DFT results

According to PBEsol+D3(BJ), trigonal Cd₅BeS₃Se₃ [P3m1, trigonal] (remark: doubtful: it includes the strain energy of another functional's geometry) has a formation enthalpy of -0.53 eV atom⁻¹.
According to DFT (r2SCAN), CaMn2O3 [Immm] has a formation enthalpy of -2.33 eV atom⁻¹.
At the MS1 level, Ti2Ni4AlGa [P4/mmm] (remark: doubtful: the cell isn't fully relaxed) shows a formation enthalpy of -0.48 eV atom⁻¹.
According to r2SCAN+rVV10, monoclinic Ag₂SnSbSe₄ [P2/m, monoclinic] (remark: doubtful: it includes the strain energy of another functional's geometry) has a formation enthalpy of -0.29 eV atom⁻¹.
At the rev-vdW-DF2 level, CF4 [Fdd2] shows a formation enthalpy of -1.86 eV atom⁻¹.
According to SOGGA, hexagonal ScP [P6₃/mmc, hexagonal] (wurtzite-type initial configuration) has a formation enthalpy of -1.21 eV atom⁻¹. Experimentally, ScP (Fm-3m) has a formation enthalpy of -343 kJ/mol (298 K, Knudsen effusion at 1767-2209 K).
According to MACE-MPA-0 (machine-learned potential), tetragonal Cd₄SnSe₅ [I4̄, tetragonal] has a formation enthalpy of -0.53 eV atom⁻¹.
At the DFT (r2SCAN) level, rhombohedral CsNa₂Au₃Sb₂ [R3̄m, rhombohedral] shows a formation enthalpy of -0.49 eV atom⁻¹.
According to DFT (PBEsol), tetragonal InMoIr₂ [P4/mmm, tetragonal] has a formation enthalpy of -0.21 eV atom⁻¹.
At the DFT (r2SCAN) level, monoclinic Al₂F₃ [C2/m, monoclinic] shows a formation enthalpy of -2.69 eV atom⁻¹.
At the DFT (PBEsol) level, tetragonal ZrHfCu [P4/mmm, tetragonal] shows a formation enthalpy of -0.15 eV atom⁻¹.
According to DFT (PBEsol), cubic FeGa [Pm3̄m, cubic] has a formation enthalpy of -0.12 eV atom⁻¹.
At the optB86b-vdW level, tetragonal ordered Hf₀.₅Ti₁.₅N [P4mm, tetragonal] (remark: doubtful: it includes the strain energy of another functional's geometry) shows a formation enthalpy of -1.35 eV atom⁻¹.
According to DFT (PBEsol), tetragonal FeTlAl [I4mm, tetragonal] has a formation enthalpy of 0.27 eV atom⁻¹.
According to DFT (PBEsol), trigonal Ba₂NiAg₃Si₂ [P3m1, trigonal] has a formation enthalpy of -0.22 eV atom⁻¹.
At the DFT (r2SCAN) level, cubic ordered Mg₀.₂₅Zn₀.₇₅Po [P4̄3m, cubic] shows a formation enthalpy of -0.41 eV atom⁻¹.
According to rev-vdW-DF2, monoclinic TiPtSe₄ [P2/m, monoclinic] has a formation enthalpy of -0.68 eV atom⁻¹.
At the DFT (r2SCAN) level, trigonal Cd₅ZnSTe₅ [P3m1, trigonal] shows a formation enthalpy of -0.57 eV atom⁻¹.
According to MS-B86bl, rhombohedral BAl₆As₆Sb [R3m, rhombohedral] (remark: doubtful: it includes the strain energy of another functional's geometry) has a formation enthalpy of -0.29 eV atom⁻¹.
At the DFT (LDA) level, Cu3ZnAl2 [Imma] (remark: doubtful: it includes the strain energy of another functional's geometry) shows a formation enthalpy of -0.17 eV atom⁻¹.
According to DFT (LDA), trigonal Mo₃S₂Te₄ [P3m1, trigonal] (remark: doubtful: it includes the strain energy of another functional's geometry) has a formation enthalpy of -0.36 eV atom⁻¹.
At the TM level, Cu3GeO4 [I-42m] (remark: doubtful: it includes the strain energy of another functional's geometry) shows a formation enthalpy of -0.81 eV atom⁻¹.
At the DFT (r2SCAN) level, monoclinic AlCu₁₁ [C2/m, monoclinic] shows a formation enthalpy of -0.06 eV atom⁻¹.
According to DFT (PBEsol), orthorhombic Ti₅Sb [Cmmm, orthorhombic] has a formation enthalpy of -0.26 eV atom⁻¹.